Calculations on trigonal WMo2VS8 (P3m1) with PBE+D3(BJ) yield a volume of 17.1 Å³ per atom.

With PBE, we obtain for YZn4Al8 (I4/mmm) a volume of 17.1 Å³ per atom.

Calculations on orthorhombic HfTi3N2 (Pmn2_1) (-1.2% equibiaxial strain in (001)) with r²SCAN yield a volume of 12.9 Å³ per atom.

Calculations on rock-salt rubidium chloride (Fm-3m) (-1.5% equibiaxial strain in (001)) with PBEsol yield a volume of 34.1 Å³ per atom. In the lab, unstrained RbCl (Fm-3m) shows a volume of 35.63 Å³/atom (diffraction).

Calculations on tetragonal CoRu3Ni2Si3 (I-4m2) with r²SCAN yield a volume of 13.7 Å³ per atom.

With PBEsol, we obtain for AuAgSn8 (C222) a volume of 24.9 Å³ per atom.

Calculations on SnSi3O8 (C2) with PET-OMat-S (machine-learned potential) yield a volume of 16.3 Å³ per atom.

With PBEsol, we obtain for ferruccite (NaBF4) (Cmcm) (-0.5% biaxial strain in the (100) plane) a volume of 11.9 Å³ per atom. When unstrained NaBF4 (Cmcm) is measured, the volume is 12.11 Å³/atom (diffraction).

Calculations on orthorhombic TiTaSi4 (F222) (+1.5% strain applied along the [100] axis) with PBEsol yield a volume of 14.2 Å³ per atom.

With PET-OMat-S (machine-learned potential), we obtain for hexagonal ferrous telluride (P6_3/mmc) a volume of 20.6 Å³ per atom.

With PBEsol, we obtain for cubic RuW7 (Im-3m) (+1.6% strain applied along the [111] axis) a volume of 15.6 Å³ per atom.

With LDA, we obtain for Pb2SnTiO6 (P4/mmm) a volume of 12.6 Å³ per atom.

Calculations on MgAgZnGe (F-43m) with PBEsol yield a volume of 17.3 Å³ per atom.

With PBEsol, we obtain for tetragonal HfZr2SnO8 (P-4m2) a volume of 11.2 Å³ per atom.

Calculations on TaMo3S8 (P-6m2) (+3% biaxial strain in the (0001) plane) with GFN1-xTB (tight binding) (remark: doubtful: it relaxed to a cell whose proportions differ from the given one's by over 8%) yield a volume of 18.6 Å³ per atom.

With PBE, we obtain for chalcopyrite copper aluminium disulphide (-1% strain applied along the [001] axis) a volume of 18.9 Å³ per atom. In experiments on unstrained CuAlS2 (I-42d), the volume is 18.57 Å³/atom (diffraction).